Computed values

* MgZrPd2 intermetallic in Cmmm, no. 65: PBEsol atomic volume 16.9 Å³ per atom
* rubidium cobalt hydride (Rb3CoH6) in Fm-3m, no. 225: LAK atomic volume 15.6 Å³ per atom
* NbPO5 in P4/nmm: PBEsol atomic volume 12.1 Å³ per atom [observed: NbPO5 (P4/n): volume = 11.97 Å³/atom (298 K, diffraction)]
* Se in R-3m, no. 166, external pressure of 8 GPa: r2SCAN+D4 atomic volume 21.7 Å³ per atom [observed: Se (P21/c) at ambient pressure: volume = 29.81 Å³/atom (299 K, diffraction)]
* Ba2CaMgCd2Bi2As2 in Cm, no. 8: r2SCAN atomic volume 30.7 Å³ per atom
* Pd8Al in I4/mmm: EAM (force field) atomic volume 14.9 Å³ per atom
* FeCo3Ni4 intermetallic in Immm, no. 71: PBEsol atomic volume 10.5 Å³ per atom
* LaCeCu2Si2 in P-6m2: MACE-MPA-0 (machine-learned potential) atomic volume 20.7 Å³ per atom
* Cs2La2TeSe3 in P3m1, no. 156: HSE06 atomic volume 37.9 Å³ per atom
* Zr3Te in I-4: r2SCAN atomic volume 23.0 Å³ per atom
* OsSn2 intermetallic in Fmmm, no. 69: PBEsol atomic volume 19.5 Å³ per atom
* Y2Ag2MgGa2 intermetallic in P1, no. 1, P1 ordered phase: PBEsol atomic volume 20.4 Å³ per atom
* HfMoFe intermetallic in Imma, no. 74: PBEsol atomic volume 15.3 Å³ per atom
* Rh2Ni in P-3m1: PBEsol atomic volume 12.6 Å³ per atom
* Co2Cu2Ni intermetallic in P-1, no. 2, P-1 ordered phase, 50% dissimilar pairs: PBEsol atomic volume 10.8 Å³ per atom
* LiAg2F4 in Fd-3m: LDA atomic volume 13.0 Å³ per atom